Calculated properties

When ScGaO3 in Cm is calculated with r²SCAN+D3(BJ) (remark: doubtful), the hole eff. mass (directional harmonic avg.) is 1.953 m0.
When ordered LiCl0.8Br0.2 in I4/mmm, tetragonal (pressurized to 12 GPa) is calculated with PW91, the hole eff. mass (directional harmonic avg.) is 0.794 m0.
When SiCO4 in P63mc, hexagonal is calculated with DFT (PBE) (remark: doubtful), the hole eff. mass (directional harmonic avg.) is 1.341 m0.
When PbS2O5 in P21/c, monoclinic (biaxial ε∥ = +2%, (001) plane) is calculated with DFT (PBEsol), the hole eff. mass (directional harmonic avg.) is 1.667 m0, the energy difference ΔE with respect to the unstrained lattice is 0.952 meV atom⁻¹ and the average of the two in-plane principal stresses (tension taken as positive) is 0.867 GPa.
When Sr2MgB2O6 in C2/m, monoclinic is calculated with WC (remark: doubtful), the hole eff. mass (directional harmonic avg.) is 2.442 m0.
When cubic antiperovskite Na3OCl (biaxial ε∥ = -1%, (111) plane) is calculated with DFT-LDA, the hole eff. mass (directional harmonic avg.) is 1.627 m0, the energy difference ΔE with respect to the unstrained lattice is 0.799 meV atom⁻¹ and the average of the two in-plane principal stresses (tension taken as positive) is -0.763 GPa.
We ran DFT-LDA on Ga3P2As in Cc, monoclinic (-3% biaxial strain in (001), no Poisson relaxation) and found that its hole eff. mass (directional harmonic avg.) is 0.182 m0.
We ran AM05 on InGaSTe in Pm (+2.4% biaxial strain in the (001) plane, other dimensions held) and found that its hole eff. mass (directional harmonic avg.) is 1.514 m0.
When W3MoS8 in Pmm2 (-1% biaxial strain in the (010) plane) is calculated with PBE+D3(BJ), the hole eff. mass (directional harmonic avg.) is 0.707 m0, the energy difference ΔE with respect to the unstrained lattice is 3.487 meV atom⁻¹ and the average of the two in-plane principal stresses (tension taken as positive) is -3.093 GPa.
When cubic CsPbBr3 in Pm-3m (+1.5% shear strain between [001] and [110]) is calculated with DFT (PBE), the hole eff. mass (directional harmonic avg.) is 0.181 m0, the energy difference ΔE with respect to the unstrained lattice is 0.133 meV atom⁻¹ and the shear stress component is 0.064 GPa. As measured, unstrained CsPbBr3 (Pnma) has a hole mass of 0.24 m_e (single crystal, angle-resolved photoelectron spectroscopy).
When Sr4ZrO6 in R-3c, rhombohedral is calculated with DFT (PBEsol) (remark: doubtful), the hole eff. mass (directional harmonic avg.) is 1.426 m0.
We ran r²SCAN+rVV10 on As3N5 in Imm2, orthorhombic (biaxial ε∥ = -2.4%, (100) plane) and found that its hole eff. mass (directional harmonic avg.) is 1.333 m0, its energy difference ΔE with respect to the unstrained lattice is 9.302 meV atom⁻¹ and its average of the two in-plane principal stresses (tension taken as positive) is -5.464 GPa.
We ran DFT (PBEsol) on Sr2PbHfO6 in P4/mmm, tetragonal (remark: doubtful) and found that its hole eff. mass (directional harmonic avg.) is 0.632 m0.
When ZrSiO4 in I-4m2 is calculated with r2SCAN meta-GGA (remark: doubtful), the hole eff. mass (directional harmonic avg.) is 4.828 m0.
When SrCu2TiSe4 in Ama2, orthorhombic is calculated with DFT (PBE), the hole eff. mass (directional harmonic avg.) is 0.685 m0.
We ran r2SCAN meta-GGA on a free-standing 2D crystal of W3S5Se (uniaxial strain εxx = +1.5%, x ∥ shortest lattice vector) (remark: doubtful) and found that its hole eff. mass (directional harmonic avg.) is 2.130 m0.
We ran DFT (PBE) on Ba2SnZrO6 in P4/mmm, tetragonal (remark: doubtful) and found that its hole eff. mass (directional harmonic avg.) is 1.152 m0.
We ran DFT-LDA on Mg2SnGeO4 in Cm, monoclinic ([100] axis strained uniaxially by -2%) (remark: doubtful) and found that its hole eff. mass (directional harmonic avg.) is 0.651 m0.
We ran DFT (PBE) on CdF2 in P42/mnm, tetragonal (biaxial ε∥ = +1.2%, (001) plane) (remark: doubtful) and found that its hole eff. mass (directional harmonic avg.) is 1.553 m0.
When ZrSi6C7 in R3m is calculated with GFN1-xTB (tight binding), the hole eff. mass (directional harmonic avg.) is 1.372 m0.
We ran DFT (PBEsol) on Mg3Al2N4 in C2/c, monoclinic (+2.4% [100] uniaxial strain, lateral dimensions fixed) (remark: doubtful) and found that its hole eff. mass (directional harmonic avg.) is 0.759 m0.
When VOCl3 in P42/mnm, tetragonal (pressurized to 1.5 GPa) is calculated with r²SCAN+rVV10 (remark: doubtful), the hole eff. mass (directional harmonic avg.) is 1.207 m0.
When defect chalcopyrite ZnAl2Se4 ([001] axis strained uniaxially by -3%) is calculated with DFT (PBE), the hole eff. mass (directional harmonic avg.) is 0.492 m0, the energy difference ΔE with respect to the unstrained lattice is 2.684 meV atom⁻¹ and the uniaxial tensile stress (negative in compression) is -1.111 GPa.
When MgIn2SiO6 in I4/m is calculated with DFT-LDA (remark: doubtful), the hole eff. mass (directional harmonic avg.) is 2.379 m0.
We ran r2SCAN meta-GGA on InF3 in Pm-3m (remark: doubtful) and found that its hole eff. mass (directional harmonic avg.) is 3.115 m0.
When KMgSb in P4/nmm, tetragonal (biaxial ε∥ = -4.5%, (001) plane) is calculated with rSCAN (remark: doubtful), the hole eff. mass (directional harmonic avg.) is 0.500 m0.
We ran GFN1-xTB (tight binding) on ordered Sn0.125Si0.875C in P3m1, trigonal and found that its hole eff. mass (directional harmonic avg.) is 1.800 m0.
When InGaSe2 in P3m1 (+1.5% uniaxial strain along [11-20]) is calculated with PBEsol+D3(BJ) (remark: doubtful: the gap is so narrow that the bands may be inverted), the hole eff. mass (directional harmonic avg.) is 0.075 m0.
We ran DFT (PBE) on Ba2SrTi3O9 in Pmm2 (+1.5% shear strain between [100] and [001]) (remark: doubtful: the cells may differ in a second way, such as a distortion that only some of them made, so their differences needn't come from the stated change) and found that its hole eff. mass (directional harmonic avg.) is 1.282 m0, its energy difference ΔE with respect to the unstrained lattice is 0.168 meV atom⁻¹ and its shear stress component is 0.953 GPa.
When 1T-HfS2 is calculated with PBE+D3(BJ), the hole eff. mass (directional harmonic avg.) is 0.656 m0.
We ran WC on Ge3Hf3N8 in Pm, monoclinic (remark: doubtful) and found that its hole eff. mass (directional harmonic avg.) is 1.460 m0.
When BaHfO2S in P4/mmm, tetragonal is calculated with DFT (PBEsol) (remark: doubtful), the hole eff. mass (directional harmonic avg.) is 1.583 m0.